Computed values

Crystal; Space group; System; Functional; Remark; Highest-frequency Γ mode without LO–TO splitting [cm^-1]; measured
ZnRhSr2; R3m; -; PBEsol; without LO-TO splitting; 218; -
Ge4SSeTe2; R3m; pressurized to 3 GPa; r²SCAN; without LO-TO splitting; 241; -
Re2NbTa3; P4/mmm; -; PBEsol; without LO-TO splitting; 237; -
La2Ge2S; R-3m; -; r²SCAN; without LO-TO splitting; 223; -
PbAgF6; P-1; cell parameters taken from AgSnF6; MACE-MPA-0 (machine-learned potential); without LO-TO splitting; 477; -
AgI (silver iodide); Cmme; -; HSE06+D3(BJ); without LO-TO splitting; 215; AgI (P63mc): highest zone-centre phonon 112 cm⁻¹ (nanostructure, Raman scattering)
ZrS2 (zirconium disulfide); R-3m; -; optB88-vdW; without LO-TO splitting; 315; ZrS2 (P-3m1): highest zone-centre phonon 335 cm⁻¹ (Raman at room temperature)
Ga5PAs4; Imm2; -; PET-MAD-S 1.6 (machine-learned potential); without LO-TO splitting; 344; -
SnZr3SSe7; P3m1; -; rVV10; without LO-TO splitting; 292; -
Sn5Ge4Si; Imm2; pressurized to 6 GPa; PET-OMat-S (machine-learned potential); without LO-TO splitting; 364; -
InGa5N5As; P3m1; -; PBEsol; without LO-TO splitting; 654; -
PtSnZr2Te8; P3m1; -; rVV10; without LO-TO splitting; 201; -
Al5InN4P2; R3; -; PBEsol; without LO-TO splitting; 801; -
Na2PH; I4mm; -; PET-OMAD-S (machine-learned potential); without LO-TO splitting; 2166; -
Bi2Te2SeS; P-1; -; PBEsol; without LO-TO splitting; 257; -
Hg3ZnTe4; Amm2; -; PBEsol; without LO-TO splitting; 163; -
Zn3Hg2S2Te3; R3m; (10-10) plane strained biaxially by +1%, remaining dimensions unchanged; Stillinger-Weber (force field); without LO-TO splitting; 395; -
AuFeF6; R-3; cell parameters taken from RuAuF6; r²SCAN; without LO-TO splitting; 495; -
Al4P3Sb; Amm2; -2.4% uniaxial strain along [100]; PBEsol; without LO-TO splitting; 432; -
RuLaNaH6; F-43m; -; PBEsol; without LO-TO splitting; 1804; -
Ag2InSn; Amm2; -; PBEsol; without LO-TO splitting; 155; -
TiClBr3; Cc; -; rVV10; without LO-TO splitting; 404; -
chalcopyrite-type CuPN2; -; +0.8% strain applied along the [001] axis; PBEsol; without LO-TO splitting; 974; -
SnPdMg4; I422; -; HSE06; without LO-TO splitting; 254; -
GaTi2C; R3m; -; HSE06; without LO-TO splitting; 673; -
Pt2Mo2Ti3Hf; I4mm; biaxially strained by +2.4% in the (110) plane; PET-OMat-S (machine-learned potential); without LO-TO splitting; 266; -
GaAlIn2B2As6; P1; cell parameters taken from In2AlGaB2P6; PET-OMat-S (machine-learned potential); without LO-TO splitting; 693; -
Hg4SiGe3Te4; P3m1; biaxially strained by -0.75% in the (0001) plane; PET-OMat-S (machine-learned potential); without LO-TO splitting; 231; -
VLi2I3F; Immm; -; PET-OMat-S (machine-learned potential); without LO-TO splitting; 469; -
Al2Pt2CaMg; P-3m1; -; MACE-MPA-0 (machine-learned potential); without LO-TO splitting; 320; -
CrB-type CoY; -; -; PBEsol; without LO-TO splitting; 261; -
Mg2SeTe; R-3m; pressurized to 1 GPa; r²SCAN; without LO-TO splitting; 313; -